Simulation summary

* SnCa3Se4 (No. 123): DFT-HSE06 volume 27 A^3/atom
* ZrLaBa2O6 (No. 12): DFT-r2SCAN volume 17 A^3/atom
* Cd3PBrI2 (No. 6): PET-MAD-S 1.6+D3(BJ) (machine-learned potential) volume 34 A^3/atom
* AlCoMn2 (No. 216), +0.5% uniaxial deformation along [001]: DFT-r2SCAN volume 13 A^3/atom
* CuSc2Mg (No. 123): SCAN+rVV10 volume 20 A^3/atom
* CsAuMgTe2 (Cmme), +1.5% biaxial strain in the (010) plane: DFT-HSE06 volume 38 A^3/atom
* GeC (No. 45): SG4 volume 11 A^3/atom
* AlHgAsSe (No. 160): DFT-r2SCAN volume 26 A^3/atom
* IrTaSi (No. 216), under biaxial strain of -0.75% in the (001) plane: DFT-r2SCAN volume 17 A^3/atom [lab value: unstrained IrTaSi (Pnma): volume 14.64 Å³/atom (diffraction)]
* RbCsSF6 (No. 156): OFR2 volume 17 A^3/atom
* MgRbH2F (No. 123), +1.5% uniaxial deformation along [110]: DFT-r2SCAN volume 14 A^3/atom
* CuIr3 (No. 123): vdW-DF-C09 volume 14 A^3/atom
* Ru3Ti (No. 194): DFT-PBEsol volume 14 A^3/atom
* MoFe3 (I4/mmm): DFT-PBEsol (remark: doubtful) volume 11 A^3/atom
* Ga3AlN2Sb2 (No. 156): MACE-MPA-0 (machine-learned potential) volume 19 A^3/atom
* Al5P2As3 (No. 119), at a pressure of 1.5 GPa: DFT-PBEsol volume 21 A^3/atom
* BiAuTe2 (No. 166): GAM volume 32 A^3/atom
* ZnAuIrZr (No. 119): vdW-DF-cx volume 16 A^3/atom
* TlAgSe2 (No. 166), under biaxial strain of +2.4% in the (11-20) plane: HISS (remark: doubtful: the cells may differ in a second way, such as a distortion that only some of them made, so their differences needn't come from the stated change) volume 25 A^3/atom [lab value: unstrained TlAgSe2 (P-31m): volume 28.01 Å³/atom (diffraction)]
* fluorite CaF2, -2.25% uniaxial deformation along [111]: PET-OMAD-S (machine-learned potential) volume 13 A^3/atom [lab value: unstrained CaF2 (Fm-3m): volume 13.59 Å³/atom (diffraction)]
* Pb2Cs2O3 (No. 199): DFT-HSE06 volume 28 A^3/atom
* MnP-type WP (No. 62), under biaxial strain of +3% in the (001) plane: DFT-PBEsol volume 15 A^3/atom [lab value: unstrained WP (Pnma): volume 14.39 Å³/atom (diffraction)]
* Rb2K2BeP2 (R-3m): PET-OMAD-S (machine-learned potential) volume 33 A^3/atom
* Mg5ZnO6 (R32), -1% biaxial strain in the (0001) plane: WC volume 11 A^3/atom